When orthorhombic ordered AlSb0.2As0.8 (space group Imm2) is calculated with r2SCAN+rVV10, the mass per unit volume is 3.87 g/cc, the decomposition energy (negative if stable) is 18 meV atom⁻¹ and the cohesive energy is 3.89 eV per atom.
We ran r²SCAN on TlHCO2 (space group Cmcm) and found that its net magnetization is 0.00 μB/atom.
We ran G0W0 with spin-orbit coupling on monoclinic F1 O3 Sb1 Te1 (space group P21) and found that its computed band gap Eg is 5.10 eV.
When PaCl5 (space group C2/m) (no spin) is calculated with r²SCAN, the cell volume per atom is 33.0 Å^3/atom. Measurements on PaCl5 (C2/c) find a volume of 30.38 Å³/atom (diffraction).
When rhombohedral Ag1 Br6 K2 P1 (space group R-3) is calculated with HSE, the computed Eg (direct) is 2.48 eV.
When trigonal Cu1 H1 La1 Si1 (space group P3m1) is calculated with GGA-PBEsol, the ω_log is 23.1 meV, the clean-limit London penetration depth is 58 nm, the clean-limit coherence length is 441 nm, the Fermi-surface variation of the superconducting energy gap Δ is 38 % and the electron–phonon coupling constant times mean square phonon energy is 1118 meV².
We ran r²SCAN on YZnGaO4 (space group R3m) and found that its formation energy is -2.58 eV per atom.
When K2TiWO6 (space group R3m) is calculated with r2SCAN with spin-orbit coupling, the valence-band-edge spin splitting calculated with r²SCAN is 0.000 meV, the Rashba spin-orbit coupling strength at the top of the valence band in r2SCAN is 0.02 eV Å, the conduction-band-edge spin splitting calculated with r²SCAN is 54 meV, the Rashba parameter at the conduction band minimum (r2SCAN) is 0.14 eV Å and the valley splitting at the valence band maximum (r2SCAN) is 0.000 meV.
When monoclinic Ga1 Ge3 Ir4 (space group Pm) is calculated with PBEsol with the coupling to phonons, the γ is 16.20 mJ/(mol K²).
When D019 Mg0.25Cd0.75 is calculated with r²SCAN, the cell volume per atom is 20.9 Å^3/atom. Experimentally, MgCd3 (P63/mmc) has a volume of 21.22 Å³/atom (diffraction).
When InOBr (space group Pmmn) is calculated with HSE, the computed Eg (direct) is 3.44 eV.
When cubic Bi1 Rh1 Y1 (space group F-43m) is calculated with GGA-PBE, the formation energy is -0.75 eV per atom.
When tetragonal B2 Ca1 F8 (space group I4/m) is calculated with r2SCAN+rVV10, the lowest optical phonon frequency ω_opt(Γ) is 70 cm-1 and the highest optical phonon frequency for q → 0 including the nonanalytic term is 1175 cm-1.
When RbSrCl3 (space group Pnma) is calculated with r2SCAN+rVV10, the lowest optical phonon frequency is 26 cm-1 and the highest vibrational frequency is 262 cm-1.
We ran GGA-PBEsol on trigonal H1 Ta1 (space group P3121) and found that its mass per unit volume is 15.05 g/cc and its electronic density of states at the Fermi level N(EF) is 0.27 per eV per atom. When H1 Ta1 (phase not stated) is measured, the density is 15.1 g/cm³ (298 K).
We ran r²SCAN on orthorhombic Ge1 Pd1 S1 (space group Pbca) and found that its mass per unit volume is 6.67 g/cc, its decomposition energy (negative if stable) is 17 meV atom⁻¹ and its cohesive energy is 4.12 eV per atom.